monoclinic GaAlO$_{3}$ / GGA-PBEsol / volume 10.1 Å^3/atom
CaZnO$_{2}$ (#156) / DFT-LDA / volume 13.9 Å^3/atom
hcp Fe / PBEsol+SOC / N(E) within ~0.2 eV of E$_{F}$ 1.175 states/eV per atom / average v$_{F}$ 3.712 10⁵ m/s
ordered Cd$_{0.5}$Zn$_{1.5}$SnO$_{3}$ (#25), at 6 GPa / PBE+D3(BJ) / cell parameter a 3.202 Å / length of lattice vector b 14.23 Å / c 3.262 Å / calculated density 7.173 g/cm3 / average nearest-neighbour interatomic distance 2.070 Å
CaGaGeH (#156) / PET-OMAD-S (machine-learned potential) / volume 16.9 Å^3/atom; vs experiment: volume 17.90 Å³/atom (diffraction)
WAl2B2 (Imm2) / PET-OMat-S (machine-learned potential) / lowest optical phonon frequency at Γ (imaginary shown as negative) 150.5 cm⁻¹
RbHSO4 (P21/c) / LAK / theoretical bandgap 6.14 eV
RuCo$_{2}$Ni$_{2}$Si$_{10}$ (#166), -1% biaxial strain in the (0001) plane / SevenNet-l3i5 (machine-learned potential) / volume 13.3 Å^3/atom
ordered SnZr$_{0.5}$Ti$_{0.5}$O$_{2}$S (#107) / GGA-PBE / volume 17.7 Å^3/atom
LiBaAs (P-6m2) / GGA-PBE / volume 27.3 Å^3/atom
InGaN2 (Pmn21), +2% uniaxial strain along [010] / GGA-PBE / maximum first-shell Ga–neighbour separation r$_{max}$ 2.026 Å / mean transverse normal strain -0.573 %
SnZn3Hf4O12 (Im-3) / mBJ / hole effective mass m$_{h}$* harmonically averaged over directions 4.445 m_e
WP (#187), +3% biaxial strain in the (0001) plane, other dimensions held / GGA-PBE / lowest optical phonon frequency at Γ (imaginary shown as negative) 344.4 cm⁻¹
hexagonal GeSb$_{4}$Te$_{7}$ / DFT-LDA (remark: doubtful: it includes the strain energy of another functional's geometry) / E$_{form}$ -0.10 eV/atom; vs experiment: formation enthalpy -135.32 kJ/mol (layered tetradymite-like, 298 K, silver-saturated, extrapolated from 455-505 K, EMF of galvanic cells)
Ba$_{2}$HfTe$_{4}$ (#139) / GGA-PBE (remark: doubtful) / N(E) within ~0.2 eV of E$_{F}$ 0.069 states/eV per atom
ordered Ge$_{0.375}$Si$_{0.625}$ (#8) / GGA-PBEsol / electron band mass 0.27 m_e
cubic SrTiO3 (Pm-3m), +1.2% uniaxial strain along [111] / GGA-PBEsol / E(ε) − E(0) 1.591 meV/atom / uniaxial stress (tension positive) 3.522 GPa
Zn3S2Se (P3m1) / DFT-LDA / E$_{form}$ -0.77 eV/atom
PbB$_{2}$SnO$_{6}$ (#148) / HSE06@PBE / theoretical bandgap 4.75 eV
TiSSe (#156) / DFT-LDA / N(E) within ~0.4 eV of E$_{F}$ 0.298 states/eV per atom
ordered Cd$_{0.5}$Zn$_{0.5}$S$_{0.5}$Se$_{0.5}$ (#187) / r²SCAN / theoretical smallest valence-to-conduction band gap at the same k-point 1.644 eV; vs experiment: Cd0.5Zn0.5S0.5Se0.5 (wurtzite, P63mc): band gap 2.45 eV (film, 300 K, optical transmission)
SnPt$_{2}$TeS$_{2}$Se$_{3}$, ultrathin sheet / GGA-PBEsol (remark: doubtful) / ionization potential (IP) 5.73 eV
PbHg$_{3}$SeTe$_{3}$ (#123), at 6 GPa / PET-OMAD-S (machine-learned potential) / volume 25.2 Å^3/atom
h-MgO, -0.8% biaxial strain in the (11-20) plane / GW (G₀W₀@PBE) / theoretical bandgap 5.54 eV; vs experiment: unstrained MgO (Fm-3m): band gap 7.7 eV (direct, optical)
PdSiAs (#216) / MACE-MPA-0 (machine-learned potential) / single-crystal elastic constant C11 117.7 GPa / single-crystal elastic constant C12 89.05 GPa / single-crystal elastic constant C44 -4.17 GPa
ordered Sn$_{0.25}$Ge$_{0.75}$S$_{0.5}$Se$_{0.5}$ (#44), at 0.5 GPa / GGA-PBE / volume 23.4 Å^3/atom
ordered Ba$_{0.5}$Ca$_{0.5}$Sb$_{2}$O$_{6}$ (#162), +1.6% biaxial strain in the (0001) plane / GGA-PBE / E(ε) − E(0) 5.821 meV/atom / mean in-plane stress σ$_{∥}$ (positive = tensile) 3.679 GPa
Ga$_{3}$AlIn$_{2}$N$_{6}$ (#157), +1.5% uniaxial strain along [1-100] / r²SCAN / hole effective mass m$_{h}$* harmonically averaged over directions 0.427 m_e / E(ε) − E(0) 2.095 meV/atom / uniaxial stress (tension positive) 3.563 GPa
Zn$_{7}$S$_{4}$Se$_{3}$ (#160) / PET-OMat-S (machine-learned potential) / E$_{form}$ -0.76 eV/atom
ordered W$_{0.5}$Mo$_{0.5}$SSe (#187), +2% uniaxial strain along [1-100] / GFN1-xTB (tight binding) / volume 18.5 Å^3/atom
CdS (#186), on the lattice of CdSe / TPSS / theoretical smallest valence-to-conduction band gap at the same k-point 1.030 eV; vs experiment: unstrained CdS (P63mc): band gap 2.42 eV (bulk)
ZnCl$_{2}$, ultrathin sheet, -2% biaxial strain in its plane / AM05 / ionization potential (IP) 7.54 eV